DFT results

AgHg₂InTe₄ (space group I4̄2m) / HSE06+D3 / theoretical minimum direct band gap 0.58 eV / theoretical energy gap including spin-orbit interaction 0.31 eV / crystal density 7.16 g/cm^3 / formation energy ΔEcp relative to the most competing phases 5 meV per atom
Li₃LaSb₂ (space group P3̄m1) / hybrid DFT (HSE06) / theoretical minimum direct band gap 1.15 eV / theoretical energy gap including spin-orbit interaction 0.26 eV
AgCdAsO4 (space group Fdd2) / hybrid DFT (HSE06) / theoretical minimum direct band gap 2.32 eV
Ba₄LuAu₇F₃₂ (space group P1) / hybrid DFT (HSE06) / theoretical minimum direct band gap 4.40 eV / theoretical energy gap including spin-orbit interaction 4.22 eV
Cs₄Fe₂O₅ (space group C2/c) / hybrid DFT (HSE06) / theoretical minimum direct band gap 3.88 eV / crystal density 4.79 g/cm^3 / formation energy ΔEcp relative to the most competing phases -10 meV per atom
Na2MnO3 (space group C2/m) / hybrid DFT (HSE06) / theoretical minimum direct band gap 3.95 eV
Bi₂MgTe₄ (space group R3̄m) / hybrid DFT (HSE06) / theoretical minimum direct band gap 1.36 eV / theoretical energy gap including spin-orbit interaction 0.36 eV
TlTiTaO₅ (space group Pnma) / hybrid DFT (HSE06) / theoretical minimum direct band gap 4.11 eV / theoretical energy gap including spin-orbit interaction 4.10 eV / crystal density 7.27 g/cm^3 / formation energy ΔEcp relative to the most competing phases 1 meV per atom
Cd₃BeS₄ (space group Pmn2₁) / hybrid DFT (HSE06) / theoretical minimum direct band gap 2.79 eV / theoretical energy gap including spin-orbit interaction 2.78 eV
Zr₂ON₂ (space group C2/m) / hybrid DFT (HSE06) / theoretical minimum direct band gap 3.16 eV / theoretical energy gap including spin-orbit interaction 2.90 eV / crystal density 6.25 g/cm^3 / formation energy ΔEcp relative to the most competing phases 65 meV per atom
In₃AlP₄ (space group I4̄2m) / hybrid DFT (HSE06) / theoretical minimum direct band gap 2.00 eV / theoretical energy gap including spin-orbit interaction 1.97 eV / crystal density 4.24 g/cm^3 / formation energy ΔEcp relative to the most competing phases 5 meV per atom [observed: In3AlP4 (alloy, P63mc): band gap 2.05 eV (nanostructure, 300 K, cathodoluminescence)]
PbSBr (space group C2/m) / hybrid DFT (HSE06) / theoretical minimum direct band gap 2.06 eV
Bi₂W₂O₉ (space group Pbcn) / hybrid DFT (HSE06) / theoretical minimum direct band gap 3.54 eV
Bi3AsTe6 (space group R3m) / hybrid DFT (HSE06) / theoretical minimum direct band gap 0.81 eV / theoretical energy gap including spin-orbit interaction 0.10 eV
SrCaS₂ (space group P4/mmm) / hybrid DFT (HSE06) / theoretical minimum direct band gap 3.44 eV / theoretical energy gap including spin-orbit interaction 3.40 eV
Tl₂Cu₂Hf₃Se₈ (space group C2/m) / hybrid DFT (HSE06) / theoretical minimum direct band gap 1.41 eV / theoretical energy gap including spin-orbit interaction 1.25 eV
Cu2HgSiS4 (space group I-42m) / r2SCAN+rVV10 / theoretical minimum direct band gap 0.72 eV
Cs₆MgO₄ (space group P6₃mc) / hybrid DFT (HSE06) / theoretical minimum direct band gap 2.80 eV
Ag₄CdGe₂S₇ (space group Cc) / hybrid DFT (HSE06) / theoretical minimum direct band gap 1.95 eV / theoretical energy gap including spin-orbit interaction 1.88 eV
CaMg₂Sb₂ (space group P3̄m1) / hybrid DFT (HSE06) / theoretical minimum direct band gap 2.08 eV / theoretical energy gap including spin-orbit interaction 1.15 eV
CuGaSnS₄ (space group P4₁22) / hybrid DFT (HSE06) / theoretical minimum direct band gap 1.78 eV / theoretical energy gap including spin-orbit interaction 1.62 eV
Cd₅TeSe₄ (space group P3m1) / hybrid DFT (HSE06) / theoretical minimum direct band gap 0.86 eV / theoretical energy gap including spin-orbit interaction 0.57 eV [observed: CdSe0.8Te0.2 (alloy, P63mc): band gap 1.56 eV (film, optical absorption), band gap 1.56 eV (film, optical absorption)]
AgZn₂InS₄ (space group I4̄2m) / hybrid DFT (HSE06) / theoretical minimum direct band gap 2.21 eV / theoretical energy gap including spin-orbit interaction 2.20 eV [observed: Ag0.5In0.5ZnS2 (alloy): optical gap 1.95 eV (solid solution of ZnS and AgInS2)]
Ag₂CdSiS₄ (space group Pmn2₁) / hybrid DFT (HSE06) / theoretical minimum direct band gap 2.23 eV [observed: band gap 2.56 eV (powder, diffuse reflectance)]
chalcopyrite CuGaTe2 (space group I-42d) / hybrid DFT (HSE06) / theoretical minimum direct band gap 1.40 eV / theoretical energy gap including spin-orbit interaction 1.14 eV [observed: band gap 1.23 eV (chalcopyrite), band gap 1.18 eV (chalcopyrite)]
BaY₂PdO₅ (space group P4/mbm) / HSEsol / theoretical minimum direct band gap 4.26 eV / theoretical energy gap including spin-orbit interaction 4.10 eV / crystal density 6.92 g/cm^3 / formation energy ΔEcp relative to the most competing phases 0 meV per atom
calcium gadolinium aluminate (space group I4mm) / hybrid DFT (HSE06) / theoretical minimum direct band gap 4.98 eV [observed: CaGdAlO4 (I4/mmm): band gap 4.5 eV (single crystal)]
Cu₂ZnSiTe₄ (space group I4̄2m) / HSE06+D3 / theoretical minimum direct band gap 1.31 eV / theoretical energy gap including spin-orbit interaction 0.95 eV / crystal density 5.95 g/cm^3 / formation energy ΔEcp relative to the most competing phases -6 meV per atom [observed: band gap 1.47 eV (tetragonal), density 5.77 g/cm³ (stannite, 300 K, X-ray)]
Cs2In2Sb3 (space group P21/c) / hybrid DFT (HSE06) / theoretical minimum direct band gap 1.48 eV / theoretical energy gap including spin-orbit interaction 1.37 eV
Mg₂ZnWO₆ (space group R3) / hybrid DFT (HSE06) / theoretical minimum direct band gap 4.73 eV / crystal density 6.14 g/cm^3 / formation energy ΔEcp relative to the most competing phases 38 meV per atom
KGd(CO₃)₂ (space group C2/c) / hybrid DFT (HSE06) / theoretical minimum direct band gap 6.15 eV / theoretical energy gap including spin-orbit interaction 6.03 eV
RbSnIO₆ (space group P6₃22) / hybrid DFT (HSE06) / theoretical minimum direct band gap 4.40 eV / theoretical energy gap including spin-orbit interaction 4.25 eV